* CrTa2O7 (Cm): DFT-r2SCAN largest atomic spin magnetic moment 2.650 Bohr magnetons
* BaCrO$_{3}$ (P-3m1, No. 164): DFT-r2SCAN largest atomic spin magnetic moment 2.710 Bohr magnetons
* SrLaVO$_{4}$ (Aem2, No. 39): PBE+U largest atomic spin magnetic moment 1.840 Bohr magnetons
* RbFeTe$_{2}$ (C2/c, No. 15), +0.75% biaxial strain parallel to (100): DFT-PBE largest atomic spin magnetic moment 2.945 Bohr magnetons, total energy per atom referenced to zero strain 0.253 meV per atom, direction-averaged in-plane stress σ$_{ip}$ (positive for tension) 0.166 GPa
* Ag$_{3}$Co$_{3}$CrO$_{8}$ (R-3m, No. 166): DFT-r2SCAN largest atomic spin magnetic moment 2.420 Bohr magnetons
* WNb$_{2}$CrN$_{4}$ (P-3m1, No. 164): DFT-HSE06 (remark: not the ground state) largest atomic spin magnetic moment 1.198 Bohr magnetons
* CsCaVF$_{6}$ (Imma, No. 74): DFT-r2SCAN largest atomic spin magnetic moment 1.850 Bohr magnetons
* O3-potassium chromium disulfide, at the lattice parameters of KTiS$_{2}$: DFT-PBEsol largest atomic spin magnetic moment 2.887 Bohr magnetons [expt.: unstrained KCrS2 (R-3m): ordered moment 3.04 μB (for Cr, powder neutron diffraction)]
* Cu$_{5}$MnO$_{4}$ (Aea2, No. 41): PBE+U largest atomic spin magnetic moment 4.520 Bohr magnetons
* FeSnP$_{2}$O$_{8}$ (P2$_{1}$/m, No. 11): DFT-r2SCAN largest atomic spin magnetic moment 3.680 Bohr magnetons
* Li2MnO2 (P-3m1): DFT (LDA) largest atomic spin magnetic moment 4.286 Bohr magnetons
* WReS$_{4}$ (P-6m2, No. 187), under an applied pressure of 1 GPa: DFT-HSE06 largest atomic spin magnetic moment 0.782 Bohr magnetons
* spinel manganese thiochromite: DFT-r2SCAN (remark: not the ground state) largest atomic spin magnetic moment 4.328 Bohr magnetons [expt.: ordered moment 4.7 μB (powder, for Mn, 4.2 K, neutron diffraction)]
* ordered MnS$_{0.5}$Te$_{0.5}$ (Cm, No. 8): DFT-r2SCAN largest atomic spin magnetic moment 3.949 Bohr magnetons
* Zr3TiMn8 (P3m1): DFT-PBE largest atomic spin magnetic moment 1.330 Bohr magnetons
* Sr2V6O13 (Cm): DFT-r2SCAN largest atomic spin magnetic moment 1.690 Bohr magnetons